Calculated properties

compound & symmetry & system & experiment & functional & remark & result \\
\hline
α-nickel(II) molybdate & - & Na_Mo (site 2 of 2), 1 in every 4 substituted & - & DFT (r2SCAN) & - & net spin moment of the cell 7 μB; largest spin moment on one atom 1.651 μB \\
Ba2SrPb2Nb4O15 & #156 & - & - & DFT (r2SCAN) & - & formation energy -2.88 eV/atom \\
KNaTeBr6 & #149 & - & - & PET-OMat-S (machine-learned potential) & - & formation energy -1.11 eV/atom \\
TaPd3 & #194 & - & TaPd3 (I4/mmm): volume = 15.01 Å³/atom (diffraction) & DFT (r2SCAN) & - & volume 15.2 Å³/atom \\
YLuCl2Br4 & C2 & - & - & HLE17 & doubtful & mean electron effective mass 2.31 m_e \\
Al6As5N & P31m & - & - & DFT (r2SCAN) & - & mean electron effective mass 0.17 m_e \\
BaAg2SnS2Se2 & C2 & (100) surface, 12.3 Å film & - & hybrid DFT (HSE06) & - & ionization energy 5.45 eV \\
Pb3SnS4 & #6 & Cu_Sn, 1 in every 4 substituted & - & SevenNet-0 (machine-learned potential) & doubtful: it includes the strain energy of another functional's geometry & substitution energy 0.61 eV \\
Pb3SnSSe3 (010) & #8 & t_film = 10.6 Å & - & hybrid DFT (HSE06) & - & mean distance to the nearest neighbour 2.735 Å; distance between the film's outermost nuclei 8.516 Å; shortest distance between two atoms 2.456 Å \\
In6P4AsSb & #156 & Ge_As, 1 in every 4 substituted & - & SevenNet-0+D3(BJ) (machine-learned potential) & - & substitution energy 0.60 eV \\
CdZn2SeTe2 & #119 & Zn_Cd^{0}, 30-site supercell & - & r2SCAN0 & - & calculated widest gap near the Fermi level 2.795 eV; calculated gap between filled and empty levels 2.795 eV \\
ZrBrCl & - & sheet & - & DFT-PBEsol & doubtful & ionization energy 4.00 eV \\
PtAg & - & (110) film, about 8 Å thick ({100} on the underlying cubic axes), with Au for the outermost Ag & - & DFT-PBEsol & - & work function 5.42 eV \\
CsLiI2 (100) & #129 & t_film = 11.0 Å & - & hybrid DFT (HSE06) & - & calculated band gap 4.83 eV \\
CoAg2Cu & Pmm2 & Zn substituting for Cu, 1 in 8 & - & SOGGA & doubtful: it includes the strain energy of another functional's geometry & substitution energy -0.29 eV \\
Hf2CrSi2 (100) & #127 & t_film = 16.0 Å & - & DFT (r2SCAN) & - & density of states within about 0.2 eV of the Fermi level 0.627 states/eV per atom; spin polarisation near the Fermi level -18.53 %; largest spin moment on one atom 3.155 μB \\
LaRhNiSnSb & P4/nmm & (100) surface, 4.4 Å film & - & SG4 & - & density of states within about 0.2 eV of the Fermi level 0.656 states/eV per atom \\
IrCo (10-11) & #164 & t_film = 4.4 Å & - & hybrid DFT (HSE06) & - & net magnetic moment 1.43 μB/atom \\
AgInSTe (010) & #9 & t_film = 4.3 Å & - & hybrid DFT (HSE06) & - & mean distance to the nearest neighbour 2.491 Å; distance between the film's outermost nuclei 2.708 Å; shortest distance between two atoms 2.383 Å \\
Al2B2P3Sb (11-20) & #160 & t_film = 7.3 Å & - & DFT (LDA) & doubtful: it includes the strain energy of another functional's geometry & surface energy 1.03 J/m2 \\
ScGe2 & Cmcm & (001) surface, 5.7 Å film & - & MACE-MPA-0 (machine-learned potential) & - & surface energy 1.15 J/m2 \\
Sr2CaIr & Pnma & (010) surface, 14.5 Å film & - & DFT (r2SCAN) & - & density of states within about 0.2 eV of the Fermi level 0.420 states/eV per atom \\
SrIr4In6 & #121 & - & - & DFT (r2SCAN) & - & formation energy -0.32 eV/atom \\
α-tellurium(IV) oxide & - & - & optical gap = 3.75 eV (α) & HISS & - & calculated widest gap near the Fermi level 4.881 eV; calculated gap between filled and empty levels 4.881 eV \\
Pd5Cu2Sb (100) & #139 & t_film = 8.1 Å & - & DFT (r2SCAN) & - & surface energy 1.47 J/m2 \\
VMo4 (100) & #12 & t_film = 18.9 Å & - & hybrid DFT (HSE06) & - & density of states within about 0.2 eV of the Fermi level 0.478 states/eV per atom \\
GdCuS2 (110) & #14 & t_film = 9.3 Å & - & DFT-PBEsol & - & net magnetic moment 1.75 μB/atom \\
PtSeTe & C2/m & V substituting for Pt (next to 6 Se), 1 in 12 & - & r2SCAN+D3(BJ) & - & substitution energy -1.05 eV \\
Hg2SnGeAs4 & I-4 & Zn substituting for Hg (site 1 of 2), 1 in 8 & - & r2SCANh & doubtful: the k-points may have missed a band edge, or a crossing of bands & calculated gap between filled and empty levels 0.020 eV \\
Mo3ReS7Te & #6 & v_S^{0} (site 1 of 7), 24-site supercell & - & DFT (LDA) & - & density of states within about 0.4 eV of the Fermi level 0.172 states/eV per atom; net spin moment of the cell 0.000 μB; largest spin moment on one atom 0.002 μB \\
1T-platinum disulphide & - & Te_Pt, 1 in every 9 substituted & - & vdW-DF2 & - & calculated gap between filled and empty levels 0.034 eV \\
VPtSSe3 & #8 & sheet, 1 monolayer & - & rVV10 & - & mean distance to the nearest neighbour 2.453 Å; height between the outermost atoms 3.246 Å; lattice constant a 3.580 Å; lattice constant b 5.964 Å \\